Simulation summary

Calculations on ordered SrZr0.5Hf0.5O3 [P4/mmm] with DFT (LDA) yield a theoretical smallest direct gap of 3.596 eV. With PBE+D3(BJ), we obtain for SnPtS4 [C2/m] (uniaxial [001] strain of +1.5%) a theoretical smallest direct gap of 1.346 eV. With DFT-r2SCAN, we obtain for SiO2 [C2] (+2% (001) biaxial strain) a theoretical smallest direct gap of 6.231 eV. Experiment gives unstrained SiO2 (P42/mnm) an optical gap of 8.75 eV (single crystal, 290 K, optical absorption threshold). Calculations on PbO [Cmc2_1] (using the SnO cell parameters) with HSE06@PBE yield a theoretical smallest direct gap of 2.560 eV. Measurements on unstrained PbO (P4/nmm) find a smallest direct gap of 2.84 eV (300 K, optical absorption). With HSE06@PBE, we obtain for zinc blende BP a theoretical smallest direct gap of 4.324 eV. Experimentally, BP (F-43m) has a smallest direct gap of 4.25 eV (film, photo- and electroreflectance). With GLLB-SC, we obtain for hexagonal ZnS a theoretical smallest direct gap of 3.564 eV. When it is measured, the band gap is 3.91 eV (2H, 2 K, gap at Gamma). With GW (G0W0@PBEsol), we obtain for KLaHf2O6 [Amm2] a theoretical smallest direct gap of 5.651 eV. Calculations on ordered Sn0.25Ge0.75S0.25Se0.75 [Pm] (+3% strain along the [001] axis, no transverse cell relaxation) with rev-vdW-DF2 yield a theoretical smallest direct gap of 0.828 eV. Calculations on a 2D sheet of ordered W0.5Mo0.5S1.5Se0.5 with GFN1-xTB (tight binding) yield a theoretical smallest direct gap of 1.724 eV. With DFT-r2SCAN, we obtain for hexagonal LaBr3 a theoretical smallest direct gap of 3.590 eV. As measured, LaBr3 (P63/m) has a band gap of 5.9 eV. With HSE06@PBE, we obtain for AgLi3H8N4 [I-4] (using the NaLi3H8N4 cell parameters) a theoretical smallest direct gap of 3.379 eV. With optB88-vdW, we obtain for Mg3SSe2 [I-4m2] a theoretical smallest direct gap of 2.832 eV.